DFT results

At the LDA level, Sc2SeS in R-3m shows a mean atomic volume of 18 Å3/atom.
At the LDA level, SrPd2Ga3 in P6/mmm, #191 shows a mean atomic volume of 18 Å3/atom.
According to PBEsol, PtCuAl2 in I-4m2 has a mean atomic volume of 14 Å3/atom.
At the AM05 level, La2Ag2SbP in P-6m2, #187 shows a mean atomic volume of 24 Å3/atom.
According to LDA, MgCdO2 in Pmmn, #59 has a mean atomic volume of 11 Å3/atom.
At the LDA level, Zn4SSeTe2 in Cm (+3% uniaxial strain along [010]) shows a mean atomic volume of 24 Å3/atom.
At the r2SCAN+D3(BJ) level, InGa5P3Sb3 in P3m1, #156 shows a mean atomic volume of 25 Å3/atom.
According to PET-OMat-S (machine-learned potential), Y2Mn2CSi2 in C2/m (at 1.5 GPa) has a mean atomic volume of 16 Å3/atom.
At the r2SCAN+rVV10 level, Au2SiTe3 in Cmc2_1, #36 shows a mean atomic volume of 30 Å3/atom.
When SrC2 (I4/mmm) is measured, the volume is 19.09 Å³/atom (diffraction). According to vdW-DF3-opt1, strontium dicarbide in C2/m, #12 has a mean atomic volume of 19 Å3/atom.
According to HSE06, CsScCdI6 in P312, #149 has a mean atomic volume of 49 Å3/atom.
At the PET-OMat-S (machine-learned potential) level, InGa4AsSb4 in R3m, #160 shows a mean atomic volume of 30 Å3/atom.
At the PET-OMat-S (machine-learned potential) level, Rb2CsTeH in P4/mmm, #123 shows a mean atomic volume of 39 Å3/atom.
According to PET-OMat-S (machine-learned potential), CaCu2P in I-4m2, #119 has a mean atomic volume of 18 Å3/atom.
At the BLYP level, TiCuGa2 in P4/mmm, #123 shows a mean atomic volume of 16 Å3/atom.
At the PBEsol level, Ga3InN3As in P3m1, #156 shows a mean atomic volume of 15 Å3/atom.
According to LDA, Te2SbAsI2 in Pm, #6 has a mean atomic volume of 33 Å3/atom.
According to HSE06, Zn2SnTe2Se2 in P2, #3 (pressurized to 6 GPa) has a mean atomic volume of 26 Å3/atom.
According to PBEsol, Be4Te3Se in Amm2, #38 (+2% (010) biaxial strain) has a mean atomic volume of 22 Å3/atom.
According to PBEsol+D3(BJ), Al3N2P in P3m1, #156 has a mean atomic volume of 13 Å3/atom.
According to r2SCAN+SOC, LaIr2Ga2 in I4/mmm, #139 has a mean atomic volume of 19 Å3/atom.
In experiments on unstrained CaSiO3 (C2/c), the volume is 13.27 Å³/atom (diffraction). At the r2SCAN level, two-layer pseudowollastonite (calcium metasilicate) in C2/c, #15 (uniaxial strain ε = +2.4% along [001]) shows a mean atomic volume of 13 Å3/atom.
At the r2SCAN level, YScGe2O7 in C2, #5 shows a mean atomic volume of 13 Å3/atom.
At the PBEsol level, CsIn4Cl5 in I4/m, #87 shows a mean atomic volume of 33 Å3/atom.